## NaCaLuH₆ (P6̄, no. 174), -1% (0001) biaxial strain
DFT (r2SCAN) results
cell length a: 5.691 Å
cell parameter along the c axis: 3.393 Å
ρ: 4.258 g/cm^3
average distance from each atom to its closest neighbor: 2.171 Å
shortest Na–neighbor distance in the first coordination shell: 2.202 Å
maximum first-shell bond length around sodium: 2.202 Å

## Fe₂Ni₃Ag (P4/mmm, no. 123)
DFT (PBEsol) results
average DOS within approximately ±0.2 eV of the Fermi level: 0.781 states/eV per atom
spin polarisation of the electronic states near the Fermi level: -53.93 %
largest single-site spin moment (m_max): 2.619 Bohr magnetons

## MgPdAgIn (F4̄3m, no. 216)
hybrid DFT (HSE06) results
V/N: 17.7 Å3/atom

## PdCuNiSn₂ (P3m1, no. 156)
HISS results
remark: without LO-TO splitting
top zone-centre optical mode: 223 cm⁻¹

## BaAl₂Se₄ (I4/m, no. 87), same cell size and shape as BaFe₂Se₄
DFT (PBEsol) results
calculated band gap Eg: 1.54 eV

## SrCaMgGa (F-43m)
HSEsol results
calculated band gap Eg: 0.00 eV

## SiCN₂ (Pmn2₁, no. 31), +3% (001) biaxial strain, out-of-plane dimension fixed
optB88-vdW results
ΔE vs. the undeformed cell: 27.27 meV atom⁻¹
mean biaxial stress (tension positive): 14.72 GPa

## Ca₂CdBr₆ (C2/m, no. 12)
HSE06+D3(BJ) results
directional harmonic mean hole mass ⟨1/mh*⟩⁻¹: 0.828 m₀
Hill-averaged shear modulus GH: 10.05 GPa
isotropic Young's modulus in the Voigt–Reuss–Hill (VRH) scheme: 25.79 GPa
highest Γ-point phonon frequency of the simulation cell: 245.9 cm⁻¹
VRH Poisson's ratio: 0.283

## TiN2O6F2 (P-3)
rVV10 results
remark: doubtful
directional harmonic mean hole mass ⟨1/mh*⟩⁻¹: 2.360 m₀

## InGa2AlAs4 (Pmm2)
r2SCAN+D3(BJ)-ATM results
V/N: 23.9 Å3/atom

## Hf₃TiCN₃ (Immm, no. 71)
DFT (r2SCAN) results
V/N: 11.4 Å3/atom

## hexagonal TiB₂
HISS results
average DOS within approximately ±0.4 eV of the Fermi level: 0.104 states/eV per atom

## ZrAuAg₂ (I4/mmm, no. 139)
PET-OMat-S (machine-learned potential) results
Hill-averaged shear modulus GH: 31.95 GPa
isotropic Young's modulus in the Voigt–Reuss–Hill (VRH) scheme: 87.86 GPa
elastic tensor component C11: 142.5 GPa
elastic tensor component C12: 120.8 GPa
elastic tensor component C13: 99.94 GPa
elastic tensor component C33: 134.8 GPa

## Rb₂ZnCl₄ (I4/mmm, no. 139)
DFT (r2SCAN) results
V/N: 28.4 Å3/atom
experimental value: Rb2ZnCl4 (Pnma): volume 30.21 Å³/atom (diffraction)

## SrFeCoSi₂ (I4̄m2, no. 119), +0.75% (001) biaxial strain
PET-OMat-S (machine-learned potential) results
V/N: 17.0 Å3/atom

## CrGeF₆ (R3̄, no. 148)
MACE-MPA-0 (machine-learned potential) results
remark: doubtful: this method may have relaxed the cell to another structure than the given one
lowest optical phonon frequency at Γ (imaginary shown as negative): 55.57 cm⁻¹

## YHfZr (P3m1, no. 156)
DFT (PBEsol) results
directionally averaged resistivity–mean free path product: 9.778 10⁻¹⁶ Ω m²
basal-plane resistivity scaling figure of merit (ρ0λ): 9.802 10⁻¹⁶ Ω m²
ρλ product along [001]: 9.730 10⁻¹⁶ Ω m²
VRH Poisson's ratio: 0.318
longitudinal wave velocity of the polycrystalline aggregate: 3.700 km/s
transverse acoustic velocity vT in polycrystalline form: 1.911 km/s

## CClF3 (Cmc21), at 8 GPa
BLYP+D3(BJ) results
V/N: 11.8 Å3/atom

## CaGeIn₄O₈ (R3m, no. 160)
DFT (r2SCAN) results
ρ: 5.991 g/cm^3
average distance from each atom to its closest neighbor: 2.050 Å
cell length a: 6.669 Å
cell parameter along the c axis: 15.11 Å
mean O-site bond distance (CN = 4): 2.223 Å

## ZrNbSe₄ (P2/m, no. 10)
HSE06+D3(BJ) results
lowest optical phonon frequency at Γ (imaginary shown as negative): 102.8 cm⁻¹

## BaCu₂O₂ (I4₁/amd, no. 141)
PET-MAD-S 1.6 (machine-learned potential) results
average κL at 300 K: 2.395 W/(m K)
300 K lattice thermal conductivity (LTC) transverse to the c axis: 2.684 W/(m K)
κL along the c axis at 300 K: 1.817 W/(m K)
direction-averaged lattice contribution to the thermal conductivity at 300 K with every element isotopically pure: 2.405 W/(m K)

## Ba2SrCaTe4 (P2/m)
DFT (r2SCAN) results
lowest optical phonon frequency at Γ (imaginary shown as negative): 46.62 cm⁻¹
average κL at 300 K: 3.842 W/(m K)
direction-averaged lattice contribution to the thermal conductivity at 300 K with every element isotopically pure: 3.904 W/(m K)

## AgMnInTe3 (P1), -3% biaxial strain in the (100) plane
WC results
largest single-site spin moment (m_max): 4.149 Bohr magnetons

## zircon-type ScVO₄ (I4₁/amd, no. 141)
DFT (PBEsol) results
average κL at 300 K: 3.808 W/(m K)
300 K lattice thermal conductivity (LTC) transverse to the c axis: 3.889 W/(m K)
κL along the c axis at 300 K: 3.647 W/(m K)
direction-averaged lattice contribution to the thermal conductivity at 300 K with every element isotopically pure: 3.811 W/(m K)

## KMg4SbBi2 (P4/mmm)
WC results
V/N: 31.1 Å3/atom

## ZrAgGa2 (P4/mmm)
hybrid DFT (HSE06) results
elastic tensor component C33: 175.7 GPa
elastic tensor component C44: 65.39 GPa
VRH Poisson's ratio: 0.278
longitudinal wave velocity of the polycrystalline aggregate: 4.831 km/s
transverse acoustic velocity vT in polycrystalline form: 2.677 km/s
θD from the mean sound velocity: 341.1 K

## BaCaAg₄S₄ (C2/m, no. 12)
DFT-LDA results
E_form: -1.05 eV atom⁻¹

## Hg₃Ga₃TeSe₂I₃ (P31m, no. 157)
rVV10 results
bulk modulus K: 25 GPa

## SnGeSe4 (C2/m)
r2SCAN+D3(BJ) results
remark: doubtful
CBM effective mass: 0.30 m₀

## white tin (Sn), +1.2% (100) biaxial strain
GFN1-xTB (tight binding) results
remark: doubtful
ΔE vs. the undeformed cell: -126.3 meV atom⁻¹
mean biaxial stress (tension positive): -8.014 GPa

## Ru3ZrSi2 (P-3m1)
PET-OMAD-S (machine-learned potential) results
E_form: -0.75 eV atom⁻¹

## Ag₄CuIn (P3m1, no. 156)
DFT (PBEsol) results
cell length a: 2.928 Å
cell parameter along the c axis: 13.57 Å
ρ: 10.05 g/cm^3
average distance from each atom to its closest neighbor: 2.773 Å